Simulation summary

InPbTe (C2/m, No. 12) by r²SCAN+rVV10 -> electronic DOS in a window of about ±0.4 eV centered on the Fermi energy 0.186 states/eV per atom, highest zone-center phonon frequency of the computed cell 170.9 cm-1
tetragonal GeO2, ε_biax = -2.25% in the (110) plane by optB88-vdW -> V/N 10 Å³ per atom; vs experimental value: unstrained GeO2 (P42/mnm): volume = 9.21 Å³/atom (diffraction)
BeGaAlTe4 (I-4, No. 82), ε_biax = +1.6% in the (001) plane by r²SCAN -> V/N 30 Å³ per atom
Ga4Al3As7 (R3m, No. 160) by GGA-PBEsol -> lowest zone-centre optic mode frequency (negative when imaginary) 35.55 cm-1
Sr2Mg2PdPtSi4 (C222, No. 21) by HSE -> electronic DOS in a window of about ±0.2 eV centered on the Fermi energy 0.256 states/eV per atom
PrNiO3 (R-3c, No. 167) by PET-OMat-S (machine-learned potential) -> V/N 12 Å³ per atom; vs experimental value: PrNiO3 (Pnma): volume = 11.11 Å³/atom (diffraction)
HfSi (Cmcm, No. 63) by PET-OMAD-S (machine-learned potential) -> ΔHf -0.9 eV atom⁻¹; vs experimental value: HfSi (Pnma): formation enthalpy = -34 kcal/mol, or -0.737 eV/atom (298 K, listed as formation energy)
LaScSb (P4/nmm, No. 129) by r²SCAN -> V/N 29 Å³ per atom